DFT results

Calculations on zeta′-Au₅Sn with LDA yield a volume per atom of 17 A^3/atom. Measurements on it find a volume of 17.88 Å³/atom (diffraction).

Calculations on orthorhombic As2 Ga1 In1 [No. 65] with HSE06 yield a volume per atom of 27 A^3/atom.

Calculations on orthorhombic Mn1 Ta2 W1 [No. 51] with r2SCAN yield a volume per atom of 16 A^3/atom.

Calculations on tetragonal Ir1 O4 W1 [No. 109] with PBEsol yield a volume per atom of 11 A^3/atom.

With HSE06, we obtain for SrCaPt6Ga4 [P6/mmm] a volume per atom of 18 A^3/atom.

With PBEsol, we obtain for orthorhombic O4 Sn1 Sr2 [No. 64] a volume per atom of 15 A^3/atom.

Calculations on monoclinic Bi2 Sb2 Se1 Te5 [No. 10] with vdW-DF-C09 yield a volume per atom of 32 A^3/atom.

Calculations on tetragonal Au4 In1 Sb2 Sn1 [No. 139] with PBEsol yield a volume per atom of 23 A^3/atom.

With r2SCAN, we obtain for KGaS2 [Pna21] a volume per atom of 26 A^3/atom.

Calculations on tetragonal Ag2 Sr1 Zn2 [No. 129] with r2SCAN yield a volume per atom of 22 A^3/atom.

Calculations on monoclinic Mo1 S4 W1 [No. 7] with rev-vdW-DF2 yield a volume per atom of 18 A^3/atom.

Calculations on triclinic Cs2 Se1 Te3 Ti2 [No. 1] with HSE06 yield a volume per atom of 42 A^3/atom.